{"formula": "BiPO5", "sg": "Cc", "xc": "MACE-MPA-0 (machine-learned potential)", "atomic volume [Å³ per atom]": 14.6}
{"formula": "LiBi8InTe14", "sg": "P2/m", "case": "-1.5% uniaxial strain along [010]", "xc": "PBE+D3(BJ)", "atomic volume [Å³ per atom]": 32.1}
{"formula": "In2SeS", "sg": "Cm", "xc": "MACE-MPA-0+D3(BJ) (machine-learned potential)", "atomic volume [Å³ per atom]": 24.9}
{"formula": "In4SbAs3", "sg": "P-43m", "xc": "PW91", "atomic volume [Å³ per atom]": 31.0}
{"formula": "Ga5Al5C6As2", "sg": "P3m1", "case": "-0.5% biaxial strain in the (0001) plane", "xc": "GGA-PBEsol", "atomic volume [Å³ per atom]": 14.0}
{"formula": "PbSiGe2", "sg": "P3m1", "xc": "PET-OMAD-S (machine-learned potential)", "atomic volume [Å³ per atom]": 26.0}
{"formula": "InAlO3", "sg": "P63/mmc", "xc": "GGA-PBEsol", "atomic volume [Å³ per atom]": 10.9}
{"formula": "FeCo2Pd", "sg": "P4mm", "xc": "EAM (force field)", "atomic volume [Å³ per atom]": 12.3}
{"formula": "TiWO5", "sg": "Pmma", "xc": "GGA-PBE", "atomic volume [Å³ per atom]": 12.1}
{"formula": "PbSnSTe", "sg": "R3m", "xc": "PET-OMat-S (machine-learned potential)", "atomic volume [Å³ per atom]": 30.0}
{"formula": "Ba2ZrTiO6", "sg": "P4/mmm", "case": "-1.2% biaxial strain in the (001) plane", "xc": "GGA-PBEsol", "atomic volume [Å³ per atom]": 13.4}
{"formula": "Au2In6Bi", "sg": "P-3m1", "xc": "SevenNet-0 (machine-learned potential)", "atomic volume [Å³ per atom]": 27.9}
{"formula": "Zn5Se2Te3", "sg": "R3m", "case": "-2.4% biaxial strain in the (0001) plane", "xc": "Stillinger-Weber (force field)", "atomic volume [Å³ per atom]": 25.4}
{"formula": "SnCuO2", "sg": "P4mm", "xc": "rVV10", "atomic volume [Å³ per atom]": 16.1}
{"formula": "HfTiS4", "sg": "P21/m", "xc": "MACE-MPA-0 (machine-learned potential)", "atomic volume [Å³ per atom]": 19.1}
{"formula": "CdZn3Se4", "sg": "P3m1", "xc": "Stillinger-Weber (force field)", "atomic volume [Å³ per atom]": 23.9}
{"formula": "double perovskite Cs2NaInCl6", "xc": "PET-OMat-S (machine-learned potential)", "atomic volume [Å³ per atom]": 31.1}
{"formula": "HgGeO3", "sg": "R32", "case": "-3% biaxial strain in the (0001) plane", "xc": "PET-MAD-S 1.6 (machine-learned potential)", "atomic volume [Å³ per atom]": 11.3}
{"formula": "TlBiS2", "sg": "R-3m", "case": "at 4 GPa", "xc": "MACE-MPA-0 (machine-learned potential)", "atomic volume [Å³ per atom]": 25.8, "measured": "TlBiS2 (R-3m) at ambient pressure: volume = 26.59 Å³/atom (295 K, diffraction)"}
{"formula": "Ta2Se5", "sg": "Pmm2", "xc": "GGA-PBEsol", "atomic volume [Å³ per atom]": 25.5}
{"formula": "InAl2As3", "sg": "P3m1", "xc": "r2SCAN+rVV10", "atomic volume [Å³ per atom]": 21.2}
{"formula": "cubic perovskite SrNbO3", "sg": "Pm-3m", "xc": "GGA-PBE", "atomic volume [Å³ per atom]": 13.4, "measured": "SrNbO3 (Pnma): volume = 13.07 Å³/atom (diffraction)"}
{"formula": "tetragonal WSi2", "case": "-2% uniaxial strain along [100]", "xc": "GGA-PBEsol", "atomic volume [Å³ per atom]": 13.2, "measured": "unstrained WSi2 (I4/mmm): volume = 13.48 Å³/atom (diffraction)"}
{"formula": "La2MgPb", "sg": "P63/mmc", "xc": "MACE-MPA-0 (machine-learned potential)", "atomic volume [Å³ per atom]": 31.8}